Calculated properties

We ran G0W0@r2SCAN on calcium scandium oxide (CaSc2O4) (Pnma) and found that its calculated energy of the minimum direct gap above Eg in G₀W₀ with SO coupling is 0.00 eV.
We ran r2SCAN+rVV10 on ordered Mg0.5Hg0.5S (P-4m2) and found that its mean atomic volume is 23.9 A^3/atom.
When CsPbPS4 (Pnma) is calculated with r2SCAN+rVV10, the magnetic moment per atom is 0.00 μ_B/atom.
When rock-salt ZrN (Fm-3m) is calculated with r2SCAN meta-GGA, the r2SCAN resistivity of a square wire of width 8 nm at 300 K is 20.8 μΩ cm.
When beta-bismuth orthotantalate is calculated with r2SCAN meta-GGA, the κ_lat along the a axis at 300 K from the phonon Boltzmann equation in r2SCAN is 2.03 W/m·K, the BTE-calculated b-direction phonon thermal conductivity κph at 300 K in r2SCAN is 1.85 W/m·K, the lattice thermal conductivity along [001] at 300 K obtained by solving the BTE with r2SCAN force constants is 2.38 W/m·K, the phonon MFP at 50% of cumulative κL at 300 K from the Boltzmann transport equation with r2SCAN is 7.7 nm, the lattice contribution to the thermal conductivity at 300 K (directional average, single isotope per element, r2SCAN + BTE) is 2.07 W/m·K and the r2SCAN BTE 4ph share of heat-carrying phonon scattering at T = 300 K is 12.3 %.
When Pb7TiO16 (Immm) is calculated with HSE06 hybrid DFT, the mean atomic volume is 13.4 A^3/atom.
When Nb3Ru5B2 (P4/mbm) is calculated with r2SCAN meta-GGA, the formation energy from the elements is -0.52 eV atom⁻¹.
When Tl2Hg3Se4 (C2/c) is calculated with HSE06 hybrid DFT, the calculated band-gap energy is 1.80 eV. As measured, Tl2Hg3Se4 (C2/c) has an optical gap of 1.57 eV (at an unstated temperature).
When ScGa2 (Cmmm) is calculated with phonons alone in r2SCAN, at 300 K, the electron λ_mfp (300 K, r2SCAN) is 7.4 nm.
When Li7TaO6 (P1) is calculated with r2SCAN meta-GGA, the magnetic moment per atom is 0.00 μ_B/atom.
When Au2HgIn2Sn (R3m) is calculated with isotropic Eliashberg theory in r2SCAN, the superconducting Tc within the isotropic approximation to Eliashberg theory is 0.9 K.
When the (0 1 0) face of ordered Mg0.75Zn0.25Se (Pmn21) is calculated with r2SCAN meta-GGA, the ionization energy is 6.40 eV.
When ordered CsTe0.5Se1.5 (P21/c) is calculated with Boltzmann equation in r2SCAN+rVV10, the fraction of the phonon thermal conductivity carried by interband tunneling at 300 K (r2SCAN BTE) is 39.99 %, the ratio of κL in the most conductive direction to that in the least conductive at 300 K (Boltzmann transport, r²SCAN) is 1.23, the smallest eigenvalue of the κL tensor at 300 K (r2SCAN-BTE) is 0.23 W/m·K, the mean phonon Γ/ω at 300 K (r2SCAN BTE) is 6.94 % and the mean κ_lat at T = 300 K obtained by solving the phonon Boltzmann equation with r2SCAN force constants is 0.27 W/m·K.
We ran r2SCAN meta-GGA on columbite-type stannic oxide and found that its ρ_calc is 7.03 g/cm³ and its E_coh is 4.83 eV atom⁻¹. Experiment gives SnO2 (P42/mnm) a density of 7 g/cm³ (288 to 298 K). Experiment gives SnO2 (tetragonal, P42/mnm) a cohesive energy of 4.7372 eV per atom (0 K).
When the (110) surface of Fe5Al4 (I4/mmm) is calculated with r2SCAN meta-GGA, the surface energy per unit area is 1.66 J/m2.
We ran r2SCAN meta-GGA on the (0 0 1) face of Ca4Zr3O10 (Pbca) and found that its ionization energy is 4.91 eV.
When Mg2In2S5 (P-3m1) is calculated with HSE06+D3, the κL,avg (300 K, isotopically pure, BTE, HSE06) is 6.84 W/m·K.
When Li2SnSe3 (Cc) is calculated with r2SCAN meta-GGA, the r2SCAN high-frequency relative permittivity is 5.25.
We ran r2SCAN meta-GGA on the (0001) face of HfFe6Ge6 (P6/mmm) and found that its surface energy per unit area is 1.34 J/m2.
When rock-salt barium monotelluride is calculated with r2SCAN meta-GGA, the κ_lat along the a axis at 300 K from the phonon Boltzmann equation in r2SCAN is 8.36 W/m·K, the BTE-calculated b-direction phonon thermal conductivity κph at 300 K in r2SCAN is 8.36 W/m·K, the lattice thermal conductivity along [001] at 300 K obtained by solving the BTE with r2SCAN force constants is 8.36 W/m·K, the phonon MFP at 50% of cumulative κL at 300 K from the Boltzmann transport equation with r2SCAN is 38.3 nm, the lattice contribution to the thermal conductivity at 300 K (directional average, single isotope per element, r2SCAN + BTE) is 8.58 W/m·K and the proportion of the scattering of heat-conducting phonons due to four-phonon processes at 300 K with the r²SCAN meta-GGA is 21.7 %.
When Hf4Al2CN (P-3m1) is calculated with r2SCAN, from the optical spectrum, the intraband plasma energy ħω_p is 4.01 eV.
When orthorhombic perovskite SrOsO3 is calculated with r2SCAN, with independent particles, the extinction coefficient k of the film at 365 nm is 0.48 and the film n at 365 nm is 2.31.
When YCr2SbO8 (P21) is calculated with r2SCAN+U, the ρ_calc is 4.50 g/cm³ and the decomposition energy (negative if stable) is 232 meV/atom.
We ran HSE06+D3 on thallous selenide (Tl2Se) (P-3m1) and found that its calculated band-gap energy is 0.00 eV.